NaNbO3 [Pm-3m]; DFT-r2SCAN; average volume per atom: 12.3 Å^3/atom [observed: volume = 12.24 Å³/atom (diffraction)]
V₃Si [No. 223], on the lattice of Cr3Si; DFT-PBEsol; calculated VBM–CBM gap: 0.00 eV [observed: unstrained V3Si (Pm-3n): band gap = 0 eV (a metal, no gap)]
chalcopyrite MgSiN₂; PBE+D3(BJ) (remark: doubtful: it includes the strain energy of another functional's geometry); formation energy: -1.22 eV atom⁻¹
Ta₂O₅ [No. 55]; DFT-PBEsol; electron effective mass m*: 0.69 m_e
In₂AlN₂Sb [No. 156]; DFT-PBEsol; calculated density: 6.250 g/cm³; mean NN distance: 2.142 Å; unit-cell parameter a: 3.259 Å; cell length c: 11.74 Å; mean distance between the nitrogen site and the 4 closest atoms: 2.030 Å
TiSi₂O₆ [No. 21], +1.2% biaxial strain in the (100) plane; DFT (LDA); maximum distance from O to its first-shell neighbors: 1.796 Å; relative change in the (100) interplanar spacing: -1.260 %
fluorite-type CoSi₂ [No. 225], at 4 GPa; GFN1-xTB (tight binding); average volume per atom: 13.4 Å^3/atom [observed: CoSi2 (Fm-3m) at ambient pressure: volume = 12.87 Å³/atom (diffraction)]
W2SeTe3 [Imm2]; DFT-PBE (remark: doubtful); electron effective mass m*: 0.47 m_e